First-principles data

## Ba<sub>3</sub>SiSe (P3m1)
PET-OMat-S (machine-learned potential) results
remark: doubtful: the cell is unstable against strain in DFT
C<sub>11</sub>: 19.48 GPa
C<sub>12</sub>: 29.09 GPa
C<sub>13</sub>: 6.67 GPa
C<sub>33</sub>: 15.80 GPa
C<sub>44</sub>: -31.93 GPa

## Mn<sub>2</sub>AsCl (P4mm), -1.2% equibiaxial strain in (001)
LDA results
largest local magnetic moment (spin contribution): 3.167 μ_B

## Pb<sub>2</sub>SnNbO<sub>6</sub> (P4/mmm)
SevenNet-l3i5 (machine-learned potential) results
E<sub>f</sub>: -1.64 eV/atom

## ScAl<sub>3</sub>O<sub>6</sub> (R3)
MACE-MPA-0 (machine-learned potential) results
E<sub>f</sub>: -3.25 eV/atom

## W<sub>3</sub>SiC<sub>4</sub> (P-43m)
PBE+SOC results
remark: doubtful: it includes the strain energy of another functional's geometry
E<sub>f</sub>: 0.46 eV/atom

## WReS<sub>2</sub>Te<sub>2</sub> (P-6m2)
rev-vdW-DF2 results
E<sub>f</sub>: -0.26 eV/atom

## Pb<sub>2</sub>HfSnO<sub>6</sub> (P4/mmm)
MACE-MPA-0 (machine-learned potential) results
C<sub>44</sub>: 70.69 GPa
Poisson's ratio ν<sub>H</sub> in the Hill approximation: 0.285
longitudinal wave velocity of the polycrystalline aggregate: 5.283 km/s
shear sound speed (polycrystalline): 2.895 km/s
Debye temperature derived from elastic moduli: 397.1 K

## Hf<sub>2</sub>ZrS<sub>6</sub> (C2/m), -1% equibiaxial strain in (001)
PET-OMAD-S+D3(BJ) (machine-learned potential) results
average volume per atom: 20.0 Å³ per atom

## AgIn (Pm-3m)
GGA-PBE results
average volume per atom: 21.8 Å³ per atom

## zinc-blende GaAs (F-43m), -2% equibiaxial strain in (110)
MACE-MPA-0 (machine-learned potential) results
strain energy per atom: 8.075 meV atom⁻¹
direction-averaged in-plane stress σ<sub>ip</sub> (positive for tension): -2.796 GPa

## Sn<sub>3</sub>SiO<sub>8</sub> (Pmmm)
MACE-MPA-0 (machine-learned potential) results
E<sub>f</sub>: -1.92 eV/atom

## luzonite Ga<sub>3</sub>AlAs<sub>4</sub>, 2 GPa
r²SCAN results
average volume per atom: 22.2 Å³ per atom

## SrHfP<sub>2</sub> (R-3m), 1 GPa
revPBE results
average volume per atom: 22.9 Å³ per atom

## C15 ZrV<sub>2</sub>, +2.4% equibiaxial strain in (001)
MACE-MPA-0 (machine-learned potential) results
strain energy per atom: 5.088 meV atom⁻¹
direction-averaged in-plane stress σ<sub>ip</sub> (positive for tension): 1.986 GPa

## AuCuIn<sub>8</sub> (C222), -4.5% equibiaxial strain in (001)
PET-OMat-S (machine-learned potential) results
strain energy per atom: 16.44 meV atom⁻¹
direction-averaged in-plane stress σ<sub>ip</sub> (positive for tension): -2.189 GPa

## TmNi₄C₄ (P4₂/n)
GGA-PBE results
average volume per atom: 10.2 Å³ per atom

## Ti<sub>2</sub>TaNbW<sub>4</sub> (P2/m), -0.75% strain applied along the [100] axis
PET-OMat-S (machine-learned potential) results
strain energy per atom: 0.448 meV atom⁻¹
σ (uniaxial, tension positive): -1.175 GPa

## HfZr<sub>2</sub>O<sub>6</sub> (I4/mmm), 6 GPa
GGA-PBEsol results
remark: doubtful
hole effective mass (harmonic mean over directions): 0.702 m_e

## Zr<sub>3</sub>HfO<sub>8</sub> (P-4m2), +2.25% equibiaxial strain in (001)
GGA-PBEsol results
average volume per atom: 11.4 Å³ per atom

## MgZnO<sub>2</sub> (R-3m), -2% strain applied along the [0001] axis
MACE-MPA-0 (machine-learned potential) results
average volume per atom: 9.8 Å³ per atom

## Al<sub>6</sub>SiGe (P-6m2), +1.5% strain applied along the [1-100] axis
GGA-PBE results
computed energy gap: 0.00 eV

## HfTiN<sub>2</sub> (P4/mmm), sheared by +2.4% between the [100] and [001] axes
GGA-PBE results
average nearest-neighbor distance: 2.208 angstrom
smallest first-neighbour distance of titanium: 2.208 angstrom
maximum first-shell Ti–neighbour separation r<sub>max</sub>: 2.215 angstrom

## GaN (P6<sub>3</sub>/mmc)
PET-OMat-S (machine-learned potential) results
average volume per atom: 10.0 Å³ per atom
experiment: GaN (P63mc): volume 11.52 Å³/atom (diffraction)

## Hf3N4 (I-43d)
MACE-MPA-0 (machine-learned potential) results
average volume per atom: 15.5 Å³ per atom